double perovskite Cs2NaScCl6 (Fm-3m): theory against experiment

### Highest zone-center phonon (calculated without LO-TO splitting)
| source | value | notes |
|---|---|---|
| expt. | 294 cm⁻¹ | Raman spectroscopy |
| r²SCAN+rVV10 | 304 cm⁻¹ | calculated |
| PBEsol | 297.9 cm⁻¹ | calculated |

### Lattice constant a
| source | value | notes |
|---|---|---|
| expt. | 10.488 Å | X-ray powder diffraction |
| PBEsol | 10.41 Å | calculated |